SOGGA run on Mg3RhCu2 (P-3m1), neutral antisite Mg on the Cu sublattice, calculated in a cell of 36 atoms finished: DOS within ~0.4 eV of EF = 0.411 states/eV per atom
r2SCAN-L run on TiTaCN (R3m), substitutional B on the C site, 1 of 7 replaced finished: DOS within ~0.4 eV of EF = 0.335 states/eV per atom
LDA run on L12 scandium trialuminide (Pm-3m), neutral Sc monovacancy, calculated in a cell of 32 atoms finished: DOS within ~0.4 eV of EF = 0.342 states/eV per atom
PBEsol run on Y2Ru3Cu (R-3m), neutral antisite Y on the Cu sublattice, calculated in a cell of 24 atoms finished: DOS within ~0.4 eV of EF = 1.010 states/eV per atom
PBEsol run on IrRhZnGa (F-43m), substitutional Pd on the Ir site, 12.5% Pd substitution finished: DOS within ~0.4 eV of EF = 0.274 states/eV per atom
HISS run on CoPt (P-1) finished: DOS within ~0.4 eV of EF = 0.263 states/eV per atom, spin polarisation near the Fermi level = -13.10 %, maximum spin magnetic moment on a single atom = 2.337 μB [measured: CoPt (P4/mmm): ordered moment 1.7 μB (for Co, on a powder)]
PBEsol run on Mg3Pd4In2 (P-3m1), neutral Mg-on-In antisite, 36-atom cell finished: DOS within ~0.4 eV of EF = 0.372 states/eV per atom
PBEsol run on Mo2GaC MAX phase (P63/mmc) finished: DOS within ~0.4 eV of EF = 0.574 states/eV per atom
HSE06 run on TaMo3 (P4/mmm) finished: DOS within ~0.4 eV of EF = 0.404 states/eV per atom
r2SCAN+D3(BJ)-ATM+SOC run on Sr2Ir4InGe3 (C222), substitutional Cu on the Ge site (4-fold site), 1 of 9 replaced finished: DOS within ~0.4 eV of EF = 0.392 states/eV per atom
r2SCAN+D3(BJ)-ATM run on RhCu2Zn5 (C2/m), neutral antisite Zn on the Rh sublattice, calculated in a cell of 32 atoms finished: DOS within ~0.4 eV of EF = 0.272 states/eV per atom
PBEsol run on MgAg2Zn6 (C2/m) finished: DOS within ~0.4 eV of EF = 0.272 states/eV per atom
r2SCAN+SOC run on Ba4LaO5 (I4), F substituting for O (next to 5 Ba and 1 La), 1 in 15 finished: DOS within ~0.4 eV of EF = 0.246 states/eV per atom
AM05 run on MgNi2In (P4/mmm), neutral antisite Mg on the Ni sublattice, calculated in a cell of 32 atoms finished: DOS within ~0.4 eV of EF = 0.518 states/eV per atom
r2SCAN+SOC run on TiNbMoGa (P4mm), substitutional Ge on the Ga site, 1 of 8 replaced finished: DOS within ~0.4 eV of EF = 0.487 states/eV per atom
PBEsol run on SnSi3 (C2/m) finished: DOS within ~0.4 eV of EF = 0.200 states/eV per atom
r²SCAN run on UAu2Sn (R-3m), As substituting for Sn, 1 in 8 (remark: doubtful: the cells may be in different spin or electronic states, so their differences needn't come from the stated change) finished: DOS within ~0.4 eV of EF = 0.596 states/eV per atom, maximum spin magnetic moment on a single atom = 2.544 μB
HSE06 run on Ba3Sr3Sn2PbGe3 (C2) finished: DOS within ~0.4 eV of EF = 0.306 states/eV per atom
r2SCAN+SOC run on Ti3Se4 (P63/m) finished: DOS within ~0.4 eV of EF = 0.599 states/eV per atom
PBEsol run on TiPt2Al (P4/mmm), neutral Ti monovacancy, calculated in a cell of 32 atoms finished: DOS within ~0.4 eV of EF = 0.676 states/eV per atom
LAK run on Ca8Bi5S (I-4), substitutional Pb on the Bi site (site 1 of 2), 1 of 10 replaced finished: DOS within ~0.4 eV of EF = 0.342 states/eV per atom
SCAN run on Ti2Rh5Si (Pbam) finished: DOS within ~0.4 eV of EF = 0.378 states/eV per atom
PBEsol run on Pt3NiCuAl7 (Amm2), neutral Al monovacancy (site 4 of 5), calculated in a cell of 24 atoms finished: DOS within ~0.4 eV of EF = 0.431 states/eV per atom
HSE06 run on Ba6O5F (C2/m), substitutional P on the O site (site 2 of 3), 1 of 15 replaced finished: DOS within ~0.4 eV of EF = 0.149 states/eV per atom
r²SCAN run on Ta2NbSiC4 (P3m1) finished: DOS within ~0.4 eV of EF = 0.377 states/eV per atom
r2SCAN+rVV10 run on Ca3Pt4Si2 (C2/m), Ga substituting for Si, 1 in 6 finished: DOS within ~0.4 eV of EF = 0.451 states/eV per atom
r²SCAN run on BiSbAs2 (Pm), neutral As monovacancy (next to 2 Bi and 4 Sb), calculated in a cell of 32 atoms finished: DOS within ~0.4 eV of EF = 0.199 states/eV per atom
LDA run on HfVCo2Si2 (Pmn21) finished: DOS within ~0.4 eV of EF = 0.801 states/eV per atom
r²SCAN run on LaRuNiGa2 (P4/nmm) finished: DOS within ~0.4 eV of EF = 0.648 states/eV per atom
LDA run on PdSn4 (C2/m) finished: DOS within ~0.4 eV of EF = 0.448 states/eV per atom
mBEEF run on Au14ZnIn (P4/mmm) finished: DOS within ~0.4 eV of EF = 0.309 states/eV per atom
r2SCAN+SOC run on HfZr4In (P2/m) finished: DOS within ~0.4 eV of EF = 1.080 states/eV per atom